PBE0@PBE run on HfPtS2Se2 (P3m1), +1% uniaxial strain along [1-100] finished: computed band gap = 1.81 eV
PBEsol run on K2NiF4-type Ca2SiO4 (#139), under biaxial strain of +2% in the (110) plane finished: static dielectric constant = 17.7
PBE run on SnV2S6, freestanding sheet, cell parameters taken from SnPt2S6 finished: largest spin moment on one atom = 1.014 μB
PBEsol run on monoclinic ordered In0.5Al0.25Ga0.25N (#8) finished: shortest distance from Ga to its first shell of neighbours = 1.960 Å, longest distance from Ga to its first shell of neighbours = 2.012 Å
SCAN run on YSc3InN5 (Imm2) finished: hole mass (harmonic mean over directions) = 0.458 m_e
PET-OMat-S (machine-learned potential) run on tetragonal BaCrSb2 (#139), uniaxial strain ε = +1.5% along [001] finished: volume = 31.4 Å³ per atom
PBEsol run on orthorhombic SbNbO4 (#65) finished: lattice constant a = 7.013 Å, lattice constant b = 7.127 Å, lattice constant c = 3.180 Å, density = 5.822 g/cm³, mean distance to the nearest neighbour = 2.026 Å, shortest distance from Nb to another atom = 1.948 Å [observed: SbNbO4 (stibiocolumbite, Pna21): density = 5.728 g/cm³ (calculated from X-ray cell)]
EAM (force field) run on A15 Zr3Au, under biaxial strain of -1% in the (110) plane finished: volume = 22.9 Å³ per atom [observed: unstrained Zr3Au (Pm-3n): volume = 20.64 Å³/atom (diffraction)]
PBE run on monoclinic CdMnS2 (#8) (remark: doubtful: it includes the strain energy of another functional's geometry) finished: formation energy = -0.57 eV per atom
PBEsol run on tetragonal NbCoAl2 (#123), FM ordering finished: net magnetic moment = 0.11 μB per atom
PW91 run on hexagonal NaNbS2 (#194), under biaxial strain of -3.6% in the (10-10) plane finished: energy relative to the unstrained cell = 26.73 meV/atom, mean in-plane stress, positive in tension = -6.732 GPa
LDA run on trigonal Ga2InB3As6 (#156) finished: density of states within about 0.4 eV of the Fermi level = 0.371 states/eV per atom